Simulation summary

PBE+U predicts that hexagonal cobalt indium iron oxide Co2InFeO5 (space group P6_3/mmc) has a formation energy from the elements of -1.6 eV per atom.

DFT-LDA gives orthorhombic FeCoPtNi intermetallic (space group Pmmm) ([010] axis strained uniaxially by +2%) a magnetic moment of 1.3 Bohr magnetons per atom. Measurements on unstrained FeCoPtNi (alloy, Fm-3m) find a saturation moment per atom of 1.452 μB (50 K, isothermal magnetization).

DFT (PBEsol) predicts that L12 Au3Ni (space group Pm-3m) (6 GPa) has an average electron speed at the Fermi level of 5.044 10⁵ m/s.

PET-MAD-S 1.6 (machine-learned potential) predicts that hexagonal Zr4MgGeC2 (space group P-6m2) has a B_0 of 96 GPa.

PBE+D3(BJ) predicts that orthorhombic vanadium tungsten sulfide VW3S8 (space group Pmm2) (8 GPa) has a DOS within ~0.4 eV of E_F of 0.226 states/eV per atom.

DFT (PBEsol) gives monoclinic gallium aluminum oxide Ga3AlO6 (space group Cm) ([010] axis strained uniaxially by -1%) a lattice parameter a of 12.27 Å, a length of lattice vector b of 2.994 Å, a lattice parameter c of 5.766 Å, a crystal density of 5.356 g cm⁻³, an avg. NN distance r_NN of 1.835 Å and a shortest bond length from Al to its first coordination sphere of 1.779 Å.

PBE+U predicts that orthorhombic europium tungsten silicide EuW4Si2 (space group Pnnm) has a maximum local spin moment of 6.660 Bohr magnetons.

GFN1-xTB (tight binding) predicts that Ga2AlAs3 (space group I-4m2) (+2% biaxial strain in the (001) plane) has a strain energy per atom of 4.289 meV/atom and a mean in-plane stress (negative in compression) of 1.401 GPa.